Sn2GeSiO8 (Imm2, no. 44), neutral fluorine interstitial (F_i), 36-atom supercell
functional: r2SCAN+D3(BJ)-ATM
calculated largest energy gap near the Fermi level: 2.219 eV
calculated HOMO-LUMO energy gap ΔEHL: 2.219 eV

ZnN6 (P1, no. 1), silver incorporated on the zinc sublattice (Ag_Zn), 1/4 substitution
functional: HSE06 hybrid DFT
calculated largest energy gap near the Fermi level: 3.541 eV
calculated HOMO-LUMO energy gap ΔEHL: 1.136 eV
total spin magnetic moment of the cell: 1 Bohr magnetons
highest spin moment of any atom: 0.368 Bohr magnetons

Bi2Ag2RbCs3 (Pm, no. 6), potassium incorporated on the cesium sublattice (K_Cs) (site 1 of 3), with 16.7% potassium
functional: WC
calculated largest energy gap near the Fermi level: 0.700 eV
calculated HOMO-LUMO energy gap ΔEHL: 0.700 eV

Ir2S3 (Pbcn), Co substituting for Ir, 1 in 16
functional: r2SCAN+rVV10
calculated largest energy gap near the Fermi level: 0.612 eV
calculated HOMO-LUMO energy gap ΔEHL: 0.612 eV

rhombohedral CuScO2
functional: LDA+U
calculated largest energy gap near the Fermi level: 2.179 eV
calculated HOMO-LUMO energy gap ΔEHL: 2.179 eV
experimental value: optical gap 3.88 eV (3-layer polytype, powder, UV-vis absorption spectra)

Al2LuLaO6 (Imm2, no. 44)
functional: r2SCANh
calculated largest energy gap near the Fermi level: 5.833 eV
calculated HOMO-LUMO energy gap ΔEHL: 5.833 eV

RhRb3H6 (Fm-3m, no. 225), strontium incorporated on the rubidium sublattice (Sr_Rb) (6-fold site), 1/12 substitution
functional: r2SCAN meta-GGA
calculated largest energy gap near the Fermi level: 2.384 eV
calculated HOMO-LUMO energy gap ΔEHL: 0.000 eV

AlScN2 (Pm, no. 6), neutral nitrogen-site vacancy (V_N) (site 5 of 8), 32-atom supercell
functional: HSE06 hybrid DFT
calculated largest energy gap near the Fermi level: 2.426 eV
calculated HOMO-LUMO energy gap ΔEHL: 0.000 eV